DFT results

formula & symmetry & case & method & calculated energy gap [eV] & experimental value \\
\hline
ordered Ge$_{0.3}$Si$_{0.7}$ & Cm & [100] axis strained by +2.4%, remaining dimensions unchanged & LAK & 1.0 & Ge0.3Si0.7 (alloy, amorphous): optical gap 1.5 eV (film, hydrogenated (a-SiGe:H), Tauc plot) \\
β-GaHO$_{2}$ & - & - & PBE & 3.0 & GaHO2 (Pnma): band gap 4.9 eV (nanostructure, UV-vis absorption) \\
ordered TiSi$_{0.5}$Ge$_{0.5}$ & Pmmm & - & PBEsol & 0.0 & - \\
Al$_{4}$As$_{2}$In$_{3}$P$_{5}$ & Cm & - & HSE06@PBE & 1.9 & - \\
tetragonal tungstic oxide & P4/ncc & at 4 GPa & HSE06@PBE & 2.8 & WO3 (monoclinic, P21/c) at ambient pressure: band gap 2.8 eV \\
orthorhombic lanthanum scandate & Pnma & uniaxial strain ε = +3% along [001] & HSE06 & 5.7 & unstrained LaScO3 (Pnma): band gap 6.0 eV (onset of optical conductivity) \\
tetragonal perovskite barium titanium oxide & - & - & r2SCAN & 2.3 & band gap 3.2 eV (tetragonal, approximate) \\
ordered Ga$_{1.5}$Al$_{0.5}$O$_{3}$ & Cm & +1% biaxial strain in (100), no Poisson relaxation & RPBE & 2.4 & Ga1.5Al0.5O3 (alloy, monoclinic beta, C2/m): band gap 5.15 eV (film, XPS energy loss onset) \\